Simulation summary

Task: estimate the HSE06 result for a freestanding sheet of ScSbSeTe2 (on the lattice of AsSbSeTe2).
Answer: computed Eg^dir 1.814 eV

Q: What does HSE06@PBE give for a freestanding sheet of In2Ga2SSe3 (+1.2% biaxial strain in its plane)?
A: The computed Eg^dir is 2.236 eV.

Task: estimate the HSE06@PBE result for GeSO3 in P21/m.
Answer: computed Eg^dir 4.445 eV

Task: estimate the HSEsol result for GaScO3 in R-3, no. 148 (on the lattice of GaAlO3).
Answer: computed Eg^dir 6.838 eV

Q: What does PBEsol give for ScYAl2O6 in R32, no. 155?
A: The computed Eg^dir is 4.070 eV.

Q: What does r2SCAN give for Pd3Nb2Se8 in Pbam, no. 55 (+2% biaxial strain in the (001) plane)?
A: The computed Eg^dir is 0.805 eV.

In experiments on SiC (3C, F-43m), the smallest direct gap is 5.8 eV (X5v-X1c critical point transition, assigned with band calculation, reflectivity).
Q: What does HSE06@PBE give for 8H-SiC in P63mc (started as P63mc)?
A: The computed Eg^dir is 3.890 eV.

In the lab, MgSiN2 (Pna21) shows a smallest direct gap of 6.35 eV (film, optical transmittance).
Task: estimate the GW (G0W0 from PBE) result for MgSiN2 in P3m1, no. 156.
Answer: computed Eg^dir 2.942 eV

Task: estimate the GW (G0W0 from PBE) result for NaCu3O2 in R-3m.
Answer: computed Eg^dir 2.506 eV

Task: estimate the PW91 result for CaTe in P63/mmc.
Answer: computed Eg^dir 1.849 eV

Measurements on AlAs (zincblende, F-43m) find a smallest direct gap of 3.03 eV (300 K, excitonic gap, high impurity content, photoluminescence).
Task: estimate the vdW-DF-cx result for wurtzite AlAs.
Answer: computed Eg^dir 1.774 eV

Task: estimate the r2SCAN result for Hf2S3Se in P3m1 (+1.12% shear strain between [0001] and [11-20]).
Answer: computed Eg^dir 1.700 eV